First-principles data

Task: estimate the r2SCAN result for TaSiCSn (space group Pmm2) (external pressure of 5 GPa).
Answer: calculated band gap 0.00 eV

Measurements on Au3Mg (Cmcm) find a volume of 16.92 Å³/atom (diffraction).
Task: estimate the LDA result for Au3Mg (space group Pm-3m).
Answer: volume 16.6 Å³ per atom

Task: estimate the r2SCAN result for Sb4PI (space group P4mm).
Answer: calculated band gap 0.00 eV

Task: estimate the GFN1-xTB (tight binding) result for AlB3N2P2 (space group P3m1).
Answer: calculated band gap 0.00 eV

Task: estimate the MS2 result for Ca2CuO2Cl2 (space group I4/mmm).
Answer: density of states within about 0.2 eV of the Fermi level 0.109 states/eV per atom

Task: estimate the PBE result for Ti5SiN8 (space group F-43m) (under biaxial strain of -2% in the (001) plane).
Answer: volume 10.3 Å³ per atom

Task: estimate the PBE result for WNi2Al (space group Fm-3m) (in the unit cell of TiNi2Al).
Answer: net magnetic moment 0.00 μB per atom

Q: What does r²SCAN+rVV10 give for Li2CaGeO4 (space group I-42m) (under biaxial strain of -1.5% in the (001) plane)?
A: The hole mass (harmonic mean over directions) is 2.721 m_e, the energy relative to the unstrained cell is 3.073 meV/atom and the mean in-plane stress, positive in tension is -3.035 GPa.

Task: estimate the PBE+D3(BJ) result for VSSe (space group P3m1) (on the lattice of NbSSe).
Answer: density of states within about 0.4 eV of the Fermi level 0.488 states/eV per atom, spin polarisation near the Fermi level -22.56 % and largest spin moment on one atom 0.931 μB

When unstrained AlAs (F-43m) is measured, the electron mass is 0.71 m_e (low temperature).
Q: What does RPBE give for AlAs (+1.5% uniaxial deformation along [111])?
A: The mean electron effective mass is 0.33 electron masses.

Q: What does PET-MAD-S 1.6 (machine-learned potential) give for AuAg9In2 (space group Cmmm) (remark: without LO-TO splitting)?
A: The highest zone-center phonon frequency is 150 cm⁻¹.

Task: estimate the r2SCAN result for Zr2TiPdSi4 (space group Pm) (+4.5% uniaxial strain along [001], other dimensions held).
Answer: calculated band gap 0.00 eV

Q: What does r2SCAN give for Cd5SeTe4 (space group I4/mmm)?
A: The density of states within about 0.2 eV of the Fermi level is 0.350 states/eV per atom.

Task: estimate the optB88-vdW result for CoNiCuAl3 (space group Amm2) ([100], [001] shear strain component = +4.5%).
Answer: calculated band gap 0.00 eV

Task: estimate the PBEsol result for a sheet of SiPH6F.
Answer: calculated smallest direct gap 5.189 eV

Task: estimate the r2SCAN result for Ni3Cu3In2 (space group R-3m) (remark: doubtful: it includes the strain energy of another functional's geometry).
Answer: formation energy 0.01 eV per atom

Task: estimate the r2SCAN result for Hf3TiO8 (space group P2/m).
Answer: shortest distance from Hf to its first shell of neighbours 2.063 Å and longest distance from Hf to its first shell of neighbours 2.082 Å

Task: estimate the PBE result for Ga3AlP3As (space group Amm2) (-1.2% uniaxial strain along [100]).
Answer: lattice constant a 3.888 Å, lattice constant b 7.872 Å, lattice constant c 11.18 Å, density 3.922 g/cm³, mean distance to the nearest neighbour 2.389 Å and shortest distance from P to its first shell of neighbours 2.374 Å

Q: What does MACE-MPA-0 (machine-learned potential) give for Zn4SnS6 (space group Cc)?
A: The volume is 22.7 Å³ per atom.

In the lab, Ge (Fd-3m) shows a volume of 22.64 Å³/atom (298 K, diffraction).
Task: estimate the PBE result for 4H-Ge.
Answer: volume 24.0 Å³ per atom

Task: estimate the PBEsol result for Au2ZnSiS4 (space group I-42m) (external pressure of 4 GPa).
Answer: volume 19.1 Å³ per atom

Task: estimate the PBEsol result for BaSrIrO4 (space group I4mm).
Answer: volume 14.3 Å³ per atom

Task: estimate the LDA result for AgCu3O2 (space group Cmce) (under biaxial strain of -1% in the (001) plane) (remark: doubtful).
Answer: mean in-plane stress, positive in tension -0.456 GPa

Q: What does PBEsol give for Cu2PdSn (space group P21/m) (under biaxial strain of -1% in the (001) plane)?
A: The volume is 14.4 Å³ per atom.